First-principles data

According to HSE06@PBE, Ta2O5 (tantalum(V) oxide) in I4/mmm, No. 139 has a theoretical band gap of 3.44 eV. When Ta2O5 (phase not stated) is measured, the band gap is 4.0 eV (approximate).

At the WC level, AlBNP in P3m1, No. 156 (at a pressure of 5 GPa) shows a theoretical band gap of 1.12 eV.

According to r2SCANh, MgCo2O4 (magnesium cobaltite) in Pmmn, No. 59 (-3.6% (100) biaxial strain) has a theoretical band gap of 2.80 eV.

At the PBE level, ordered Zr0.5Hf0.5O2 in P-4m2, No. 115 shows a theoretical band gap of 4.29 eV.

At the HSE06 level, rock-salt PbTe in Fm-3m shows a theoretical band gap of 1.20 eV. In experiments on it, the band gap is 0.31 eV (rock salt, 300 K).

At the LDA level, ordered Ba0.5Sr0.5RuO3 in Imm2, No. 44 (+1% (001) biaxial strain) shows a theoretical band gap of 0.00 eV.

According to r2SCAN, KMgNiO6I in P312, No. 149 (ε_biax = +3.6% in the (0001) plane, all other strains zero) has a theoretical band gap of 2.36 eV.

According to r2SCAN, ordered Ge2.5Si0.5N4 in R-3m, No. 166 (under uniaxial strain of -1.2% in the [1-100] direction) has a theoretical band gap of 2.60 eV.

At the optB86b-vdW level, Fe3Co4Pd5 in Pmmm, No. 47 (at the lattice parameters of Fe3Co4Ni5) shows a theoretical band gap of 0.00 eV.

At the HSE06@PBE level, ordered AlSe0.75S0.25 in P3m1, No. 156 (at the lattice parameters of Ga4Se3S) shows a theoretical band gap of 1.63 eV.

At the r2SCAN0 level, alpha-cristobalite-like CO2 in P41212 shows a theoretical band gap of 10.14 eV.

According to HSEsol, BaCd2P2 in P-3m1, No. 164 has a theoretical band gap of 1.53 eV. In the lab, it shows a band gap of 1.51 eV (extrapolated with Varshni's formula, for 0 K, by photoluminescence).

According to HSE06, CuGaS2 in P63/mmc has a theoretical band gap of 1.47 eV. As measured, CuGaS2 (chalcopyrite, I-42d) has a band gap of 2.43 eV (direct).

According to LAK, ordered GaP0.2As0.8 in R3m, No. 160 has a theoretical band gap of 1.26 eV. In the lab, GaP0.2As0.8 (alloy, F-43m) shows a band gap of 1.65 eV (300 K, direct, electroreflectance).

According to LDA (VWN), a 2D form of HfSSe has a theoretical band gap of 0.41 eV.

According to PBE+D3(BJ), trigonal tellurium in P3221, No. 154 (at a pressure of 1 GPa) has a theoretical band gap of 0.00 eV. Experiment gives Te (hexagonal, P3121) at ambient pressure a band gap of 0.33 eV.

According to PBE, FeCo6Pt7 in P4/mmm, No. 123 (at a pressure of 5 GPa) has a theoretical band gap of 0.00 eV.

At the LDA level, wurtzite Si0.5Ge0.5 (at a pressure of 2 GPa) shows a theoretical band gap of 0.29 eV. In experiments on Si0.5Ge0.5 (alloy, amorphous), the optical gap is 1.45 eV (film, hydrogenated a-Si,Ge:H, about 50 at.% Ge, glow discharge, Tauc plot).

According to HSE06@PBE, PbSiC2 in P63mc, No. 186 has a theoretical band gap of 1.49 eV.

At the HSE06@PBE level, Zn2GeSiN4 in Pc (+3% biaxial strain in the (010) plane, other dimensions held) shows a theoretical band gap of 3.65 eV.

At the SCAN level, GeSb2Se2Te2 in Imm2, No. 44 shows a theoretical band gap of 0.00 eV.

At the r2SCAN level, W2TiN3 in P-6m2 shows a theoretical band gap of 0.00 eV.

According to HSE06@PBE, Sr2PbMgNb2O9 in P-3m1 has a theoretical band gap of 4.79 eV.

According to MS2, NbWS2Se2 in P3m1, No. 156 (-1.6% (0001) biaxial strain) has a theoretical band gap of 0.00 eV.

According to HSEsol, Sc3InAl2N6 in Cm, No. 8 (+1.5% (001) biaxial strain) has a theoretical band gap of 2.25 eV.

According to PBE0@PBE, ordered In0.75Ga0.25Te0.25Se0.75 in Pm, No. 6 (-2.25% (001) biaxial strain) has a theoretical band gap of 2.01 eV.

At the HSE06@PBE level, a sheet of InSe (+1% biaxial strain in its plane) shows a theoretical band gap of 2.37 eV.

According to MS2, CuPt-ordered GaAs0.5Sb0.5 (at a pressure of 6 GPa) has a theoretical band gap of 0.00 eV. In the lab, GaAs0.5Sb0.5 (alloy, F-43m) at ambient pressure shows a band gap of 0.81 eV.

At the r2SCAN level, Au2In2SnSb in Pmm2 shows a theoretical band gap of 0.00 eV.

According to HSE06@PBE, a 2D form of SnSb2Te4 (in-plane εxx = εyy = -1%) has a theoretical band gap of 0.78 eV.

At the PBE level, K2MoCl6 (potassium hexachloromolybdate(IV)) in Fm-3m, No. 225 shows a theoretical band gap of 0.00 eV.

According to PBEsol, WC-type chromium monocarbide has a theoretical band gap of 0.00 eV.